| compound | space group | case | expt. | functional | remark | result |
|---|---|---|---|---|---|---|
| C2As2O6S2 | C2/c | at 6 GPa | - | HSE06+D3(BJ) | - | volume 12.9 Å³/atom |
| monoclinic C2H4O2SSe | Pc | at 1.5 GPa | C2H4O2SSe (Pc) at ambient pressure: volume 11.87 Å³/atom (173 K, diffraction) | r2SCAN+D3(BJ) | - | volume 10.6 Å³/atom |
| monoclinic Ag3K2CsC6 | C2/m | - | - | MACE-MPA-0 (machine-learned potential) | without LO-TO splitting | top zone-centre optical mode 1918 cm⁻¹ |
| Ta2Co | I4/mcm | -1.6% uniaxial strain along [001] | - | r2SCAN meta-GGA | - | E(ε) − E(0) 3.863 meV per atom; uniaxial stress (+ tensile, − compressive) -5.092 GPa |
| cubic NbPbSrNaO6 | F-43m | - | - | TPSS | - | formation energy per atom -2.04 eV/atom |
| cubic AuNi | Pm-3m | - | - | TPSS | - | electronic density of states near the Fermi level (within about 0.2 eV) 1.285 states/eV per atom; average band velocity magnitude at E_F 2.466 10⁵ m/s |
| hexagonal lanthanum oxysulfide | P-3m1 | -2% uniaxial strain along [1-100] | - | HSE06 hybrid DFT | - | calculated min. direct gap 4.330 eV |
| chalcopyrite CuBS2 | - | -1.6% biaxial strain in the (100) plane | unstrained CuBS2 (I-42d): band gap 3.61 eV (powder, UV-Vis diffuse reflectance) | r2SCAN meta-GGA | - | calculated min. direct gap 1.862 eV |
| orthorhombic Au3Sb2 | Ibam | - | - | HSE06 hybrid DFT | - | electronic density of states near the Fermi level (within about 0.2 eV) 0.338 states/eV per atom |
| orthorhombic Ag6Ni5Mn | Immm | - | - | DFT (PBEsol) | - | calculated density 10.03 g/cc; ⟨d_NN⟩ 2.648 Å; lattice parameter along the a axis 3.838 Å; length of lattice vector b 7.496 Å; c lattice constant 11.46 Å; ⟨d⟩ from the Ag site to its 12 NNs 2.690 Å |
| BaNb5O8 | P4/m | - | - | HSE06 hybrid DFT | - | volume 12.7 Å³/atom |
| MnPd9Au2 | P4/mmm | - | - | PET-OMat-S (machine-learned potential) | - | modulus of rigidity (Hill average) 43.02 GPa; isotropic Young's modulus in the Voigt–Reuss–Hill (VRH) scheme 117.8 GPa; elastic modulus C11 179.7 GPa; elastic modulus C12 140.3 GPa; elastic modulus C13 134.3 GPa; elastic modulus C33 175.8 GPa |